Computed values

Fe3SbO4(AsO4)2 (space group P1) by r²SCAN+U -> mean atomic volume 12 Å3/atom
strontium copper tellurate (Sr2CuTeO6) (space group I4/m) by r²SCAN+rVV10 -> theoretical band gap 1.1 eV
NbRhBa2O6 (space group Fm-3m) by r²SCAN -> decomposition energy per O2 released 4.20 eV per molecule, mass loss as O2 in the first decomposition step 4.2 %
CuHo2Ge4O12 (space group P-1) by r²SCAN -> mean atomic volume 13 Å3/atom; vs observed: volume 13.06 Å³/atom (diffraction)
PbSrI2F2 (space group P4/nmm) by HSE06+D3 -> net spin moment 0.0 Bohr magnetons per atom
gamma′-tetracobalt nitride, double counting: fixed, kelvin: 600 by PBEsol+DMFT at 600 K with a fixed double counting -> magnetic-ion character at the poorer band edge in DMFT, set to 0 if gapless or if a wide band determines the gap 0.0 %, DMFT lasting moment m averaged over the Co sites 0.9 μ_B
K2PdF4 (space group C2/m) by r²SCAN -> decomposition energy per F2 released 4.99 eV per molecule, mass loss as F2 in the first decomposition step 14.6 %
VP2O7 (space group P2_1) by r²SCAN+U (remark: the magnetic order is undecided) -> net spin moment 0.1 Bohr magnetons per atom
AuCaLiC4 (space group C2) by r²SCAN -> ion-clamped dielectric constant (r²SCAN) 4.09
CaMnC2O6 (space group P2_1/c) by r²SCAN+U -> mean atomic volume 11 Å3/atom
Al2MgTe4 (space group I-4) by r²SCAN+rVV10 -> mass density 4.34 g/cm³, cohesive energy per atom 3.45 eV/atom
Ag2Y3Li7P6 (space group P31m) by HSE06 -> theoretical minimum direct band gap 1.82 eV
Ag5TlSe3 (space group P4/nbm) by r²SCAN+rVV10 -> mean atomic volume 21 Å3/atom
WLiO3 (space group Cc) by r²SCAN+U -> mass density 7.68 g/cm³, signed distance to the hull of all other phases (positive above) 38 meV atom⁻¹, density of states at the Fermi energy 0.05 per eV per atom
Ba2CuUO6 (space group I4/m) by r²SCAN -> mass density 7.51 g/cm³, signed distance to the hull of all other phases (positive above) 18 meV atom⁻¹, cohesive energy per atom 5.88 eV/atom
GaTlRb2F6 (space group F-43m) by HSE06 -> theoretical minimum direct band gap 6.99 eV, mass density 4.94 g/cm³, signed distance to the hull of all other phases (positive above) 20 meV atom⁻¹